Computed values

Compound; Space group; System; measured; Functional; Remark; Result
Mg3 Mo1 N4; Pmn21; Ag incorporated on the Mg sublattice (site 1 of 2), substitution level 1/12; -; TASK; -; "total spin moment m_s of the cell 1 μ_B; maximum local spin moment 0.251 μ_B"
Ag1 Cs1 O1; I4/mmm; -; -; DD-PBE0; -; "calculated width of the largest electronic gap close to E_F 3.645 eV; calculated occupied-unoccupied gap 3.645 eV"
Br1 F1 Sn1; P21/m; sheet, thickness 1 layer; -; TPSS; doubtful: the cells may differ in a second way, such as a distortion that only some of them made, so their differences needn't come from the stated change; ionization potential 5.87 eV
La6PtSe3S2; P-1; -; -; DFT-PBEsol; -; average DOS within approximately ±0.4 eV of the Fermi level 0.600 states/eV per atom
Rb2KPdF6; I4/m; -; -; DFT-r2SCAN; -; "length of lattice vector a 6.162 Å; lattice parameter c 9.437 Å"
Cu3 Ni2 Pt1; R-3m; (0001) surface plane, film thickness 18.8 Å; -; DFT-r2SCAN; -; work function φ 5.01 eV
PtNi4; I4/m; (110) surface, 4.0 Å film; -; MACE-MPA-0 (machine-learned potential); -; E_surf 2.29 J m-2
CuI2Br; P21/m; (001) surface, 10.3 Å film; -; DFT-HSE06; -; calculated bandgap energy 0.66 eV
Pd1 Se6 Ta2; C2/m; Nb incorporated on the Ta sublattice, substitution level 1/6; -; vdW-DF2; doubtful: it includes the strain energy of another functional's geometry; substitution energy -0.16 eV
Cu3 P1 Se4; I-42m; -; Cu3 P1 Se4 (Pmn21): band gap 1.35 eV (optical band gap); DFT-HSE06; -; "calculated width of the largest electronic gap close to E_F 1.276 eV; calculated occupied-unoccupied gap 1.276 eV"
Nb2 Ta8 Zr1; C2/m; (001) surface plane, film thickness 21.4 Å; -; DFT-r2SCAN; -; E_surf 2.66 J m-2
TiRuCoAl; F-43m; (110) surface, 4.2 Å film; -; SevenNet-0 (machine-learned potential); -; E_surf 1.84 J m-2
Li2 S4 Th1 Tl2; C2/m; Cl incorporated on the S sublattice (next to 1 Li), substitution level 1/16; -; DFT-r2SCAN; -; substitution energy 0.57 eV
Cl4 Mg1 Tl2; C2/m; O incorporated on the Cl sublattice (2-fold site), O doping level: 8.33%; -; DFT-PBEsol; -; "total spin moment m_s of the cell 1 μ_B; maximum local spin moment 0.228 μ_B"
Sc2Fe3Al; P63/mmc; -; -; PBEsol+DMFT; -; calculated bandgap energy 0.00 eV
SrMg2F6; P-31m; (11-20) surface, 5.2 Å film; -; DFT-r2SCAN; -; E_vac − E_CBM 1.68 eV